DFT results

According to vdW-DF3-opt2, orthorhombic ZnSb in Pbca, orthorhombic has a formation energy of -0.02 eV/atom. When it is measured, the formation enthalpy is -15.8 kJ/mol (298 K, drop solution calorimetry in liquid tin).
At the r²SCAN level, hexagonal Sc3Pd2AuIn3 in P-62m, hexagonal shows a field gradient Vzz (Au) of 22.7 ×10²¹ V/m², a field gradient's asymmetry (Au) of 0.00, a quadrupole coupling size (Au) of 300 MHz and a highest NQR line (Au) of 150 MHz.
According to r2SCAN+rVV10 with HSE06 band edges, Cu2ZnSiTe4(001) on a bismuth indate (110) substrate (remark: this method missed its lab check) has a conduction offset (film less substrate) of -0.24 eV.
According to r2SCAN+rVV10, orthorhombic Rb5HfS4 in Pmmn, orthorhombic has a formation energy of -1.38 eV/atom.
According to r²SCAN, the 193Ir Mössbauer effect in tetragonal Hf4IrAg in P4/mmm, tetragonal has a quadrupole splitting (Ir) of -1.82 mm/s, a field gradient Vzz (Ir) of -11.8 ×10²¹ V/m² and a field gradient's asymmetry (Ir) of 0.00.
According to r²SCAN, the 197Au Mössbauer effect in tetragonal Zr4AuAs in P4/mcc, tetragonal has a quadrupole splitting (Au) of 1.23 mm/s, a field gradient Vzz (Au) of 11.6 ×10²¹ V/m² and a field gradient's asymmetry (Au) of 0.00.
According to r2SCAN+SOC, tetragonal MnOF in P41212, tetragonal has an orbital moments (spins along c, Mn) of -0.009 μB and an orbital moments (spins along a, Mn) of -0.010 μB.
According to HSE06, interstitial S in Ta2PdS6 in C2/m has a transition level above valence band (+2/0) of 0.13 eV and a transition level below conduction band (+2/0) of 0.17 eV.
According to r2SCAN+SOC, tetragonal CrPd6Sn in P4/mmm, tetragonal has an orbital moments (spins along c, Cr) of 0.014 μB and an orbital moments (spins along a, Cr) of 0.012 μB.
At the r2SCAN+SOC level, monoclinic Fe2Ni8Pd in C2/m, monoclinic shows a magnetic anisotropy constant of 0.35 MJ/m³, a magnetic anisotropy energy of 0.027 meV per magnetic atom, a magnetic anisotropy field of 0.77 T, a magnetic hardness parameter of 0.58 and a bound on the energy product of 261 kJ/m³.
According to r2SCAN with HSE06 band edges, chlorine incorporated on the oxygen sublattice (Cl_O) in rhombohedral RbSmO2 in R-3m, rhombohedral (in the growth that favours it most) (remark: further charges may be stable) has a formation energy with Fermi level in mid gap of 1.18 eV.
According to PBE0, the nitrogen–hafnium complex (N_O–Hf_Al) in rhombohedral LaAlO3 in R-3c, rhombohedral (remark: Hf_Al–N_O(+4) has rearranged away from the named sites; Hf_Al–N_O(+4) may not be converged) has a transition level above valence band (+4/+2) of 1.42 eV.
At the r²SCAN level, monoclinic CuBeGaSe3 in Cm, monoclinic shows a rms displacement at 298 K (Ga, a) of 0.091 Å, a rms displacement at 298 K (Ga, b) of 0.094 Å, a rms displacement at 298 K (Ga, c) of 0.094 Å, a rms displacement at 298 K (Se, a) of 0.086 Å, a rms displacement at 298 K (Se, b) of 0.090 Å and a rms displacement at 298 K (Se, c) of 0.088 Å.
At the r²SCAN level, MgPt2Al9 in I41/amd shows a field gradient Vzz (Pt) of 6.23 ×10²¹ V/m² and a field gradient's asymmetry (Pt) of 0.96.
According to r2SCAN with HSE06 band edges, tantalum incorporated on the niobium sublattice (Ta_Nb) in monoclinic Nb2O2(Se2O5)(SeO3)2 in Pc, monoclinic (site 2a at 0.35 0.49 0.89, in the growth that favours it most) has a formation energy with Fermi level in mid gap of 0.19 eV.
At the r2SCAN with HSE06 band edges level, a vacant lanthanum site (Va_La) in orthorhombic LaSb3O9 in Cmcm, orthorhombic shows an emission width at 300 K (electron capture at charge -2) of 0.71 eV.
At the r²SCAN level, ScAuIn2 in P4/mmm shows a quadrupole coupling size (Au) of 77.8 MHz and a highest NQR line (Au) of 38.9 MHz.
At the r²SCAN level, triclinic CoMnO4 in P-1, triclinic shows a Curie Weiss temperature of -184 K.
At the r²SCAN level, orthorhombic V2MnIr3 in Cmmm, orthorhombic shows a quadrupole coupling size (Mn) of 2.29 MHz and a highest NQR line (Mn) of 0.677 MHz.
According to r²SCAN, tetragonal CaAuZnGe2 in I-4m2, tetragonal has a field gradient Vzz (Au) of -9.53 ×10²¹ V/m² and a field gradient's asymmetry (Au) of 0.00.
At the r2SCAN+SOC level, hexagonal TiFeAs in P-62m, hexagonal shows a magnetic anisotropy constant of -0.23 MJ/m³ and a magnetic anisotropy energy of -0.061 meV per magnetic atom.
According to r²SCAN, tetragonal MgRhIr2B in P4/mmm, tetragonal has a field gradient Vzz (Rh) of -2.24 ×10²¹ V/m².
At the r2SCAN+rVV10 level, Pn-3m SiC2N4(110) on Fm-3m CaF2(110) shows a shortest distance across of 2.75 Å.
According to r2SCAN with HSE06 band edges, RhSb on InAlAs2(001) (remark: this method failed its lab check) has an electron barrier of 0.67 eV and a hole barrier of 0.69 eV.